PBEsol run on monoclinic TiAg2BaF8 [P2/m, monoclinic], pressure: 8 GPa finished: lowest optical phonon at the zone centre (negative if imaginary) = 37.94 cm⁻¹, mean electronic relative permittivity = 3.369, long-wavelength refractive index (mean over directions) = 1.835
PBEsol run on trigonal Nb4Ta2C3 [P3m1, trigonal] finished: bulk modulus = 246 GPa
HSE06 run on orthorhombic AuCs2As [Cmcm, orthorhombic] finished: calculated band gap = 1.46 eV
rVV10 run on BiIn2LaTe6 [Cm] (remark: without LO-TO splitting) finished: highest zone-center phonon frequency = 149 cm-1
r²SCAN run on tetragonal AlCuV [I4mm, tetragonal] finished: calculated band gap = 0.00 eV
PBEsol+D3(BJ) run on trigonal Al2InAs2Sb [P3m1, trigonal] finished: volume = 25.8 Å³/atom
PET-OMAD-S (machine-learned potential) run on Cs3Rb5Te4 [Pm] finished: formation energy = -0.99 eV/atom
RPA@r2SCAN run on CsKH2 [R3m] finished: formation energy = -0.26 eV/atom
r²SCAN run on rhombohedral CaNa2GeCl6 [R3, rhombohedral], -2.25% biaxial strain parallel to (0001), zero out-of-plane strain finished: mean distance to the nearest neighbour = 2.666 Å, shortest distance from Cl to its first shell of neighbours = 2.638 Å, longest distance from Cl to its first shell of neighbours = 2.811 Å
MACE-MPA-0 (machine-learned potential) run on hexagonal Al5CuRh4 [P-6m2, hexagonal] finished: formation energy = -0.67 eV/atom
r²SCAN run on tetragonal Al3CuIr4 [P4/mmm, tetragonal] finished: density = 14.29 g/cm³, mean distance to the nearest neighbour = 2.556 Å, lattice constant a = 2.987 Å, lattice constant c = 11.90 Å, mean distance from the Ir site to its 8 nearest neighbours = 2.584 Å
r²SCAN run on trigonal LuYCs2S4 [P-3m1, trigonal], keeping the Cs2LaLuS4 lattice finished: mean distance to the nearest neighbour = 2.982 Å, mean distance from the Y site to its 6 nearest neighbours = 2.809 Å
r2SCAN+rVV10 run on hexagonal In2Ni3Ge [P6/mmm, hexagonal] finished: volume = 15.9 Å³/atom
PET-OMAD-S (machine-learned potential) run on Mg3ZnS4 [R-3m] finished: mean lattice thermal conductivity at 300 K = 2.314 W/(m K), lattice thermal conductivity across the c axis at 300 K = 2.403 W/(m K), lattice thermal conductivity along the c axis at 300 K = 2.134 W/(m K), mean lattice thermal conductivity at 300 K with a single isotope of each element = 2.329 W/(m K)
r2SCAN-L run on orthorhombic RhNiMg4 [Cmmm, orthorhombic], -1% isotropic strain within the (010) plane finished: calculated band gap = 0.00 eV
vdW-DF3-opt2 run on rhombohedral BiAg3K3P [R3m, rhombohedral] finished: formation energy = -0.30 eV/atom
r²SCAN run on tetragonal B2CS [I-42d, tetragonal] finished: mean electron effective mass = 0.35 m_e
PET-OMAD-S (machine-learned potential) run on rhombohedral Zn4Be4S5Se3 [R3m, rhombohedral] finished: elastic constant C44 = 35.81 GPa, Poisson's ratio (Hill average) = 0.275, longitudinal speed of sound in a polycrystal = 5.687 km/s, transverse speed of sound in a polycrystal = 3.169 km/s, elastic Debye temperature = 402.7 K
PBEsol run on beta-PbO2, uniaxial strain ε = -1.5% along [100] (remark: doubtful: the cells may differ in a second way, such as a distortion that only some of them made, so their differences needn't come from the stated change) finished: calculated smallest direct gap = 0.401 eV
PBEsol run on cubic CdMg3S4 [P-43m, cubic], uniaxial strain ε = -1.5% along [001] (remark: without LO-TO splitting) finished: highest zone-center phonon frequency = 343 cm-1
HSE06 run on tetragonal PbRb2F2Cl2 [I4/mmm, tetragonal] finished: formation energy = -2.18 eV/atom
r²SCAN run on rhombohedral Cd3MgS4 [R3m, rhombohedral], -3% isotropic strain within the (10-10) plane (remark: without LO-TO splitting) finished: highest zone-center phonon frequency = 380 cm-1
PBEsol run on Mg2Rh [P-3m1] finished: resistivity times mean free path, ρλ (in the basal plane) = 11.62 10⁻¹⁶ Ω m², resistivity times mean free path, ρλ (along c) = 12.52 10⁻¹⁶ Ω m², Poisson's ratio (Hill average) = 0.343, longitudinal speed of sound in a polycrystal = 4.996 km/s, transverse speed of sound in a polycrystal = 2.443 km/s, elastic Debye temperature = 323.0 K
r2SCAN-L run on tetragonal AlIn2Sc [I-4m2, tetragonal] finished: volume = 21.2 Å³/atom
optB86b-vdW run on Ta3Nb4 [I4/mmm], -1.5% biaxial strain in the (110) plane finished: calculated band gap = 0.00 eV
PBEsol run on tetragonal SnZrHf [P4/nmm, tetragonal] finished: density of states within about 0.2 eV of the Fermi level = 0.706 states/eV per atom
PBEsol run on tetragonal HgMn4SeTe4 [I-4, tetragonal] (remark: not the ground state) finished: net magnetic moment = 1.96 μB/atom
r²SCAN run on hexagonal LiKTe [P-6m2, hexagonal] finished: formation energy = -1.20 eV/atom
PBEsol run on tetragonal Ga2Ag2Ir2TiHf [P-4m2, tetragonal] finished: formation energy = -0.39 eV/atom
PBEsol+DMFT run on MgVFe4 [F-43m], on the lattice of MgTiFe4 finished: largest lasting moment of a d shell in the paramagnet = 1.301 μB, largest instantaneous moment of a d shell = 2.228 μB, mass enhancement of the quasiparticles = 3.027
r²SCAN run on A-La2O3, uniaxial strain ε = -0.75% along [1-100] finished: lowest optical phonon at the zone centre (negative if imaginary) = 101.9 cm⁻¹, mean electronic relative permittivity = 4.449, long-wavelength refractive index (mean over directions) = 2.109; vs experiment: unstrained La2O3 (P-3m1): electronic permittivity 4 (refractive index squared), refractive index 2.03 (at 589 nm, only one index listed)
HSE06 run on cubic inverse perovskite Ca3GeO, uniaxial strain ε = +0.75% along [001] finished: volume = 21.1 Å³/atom; vs experiment: unstrained Ca3GeO (Pm-3m): volume 21.14 Å³/atom (diffraction)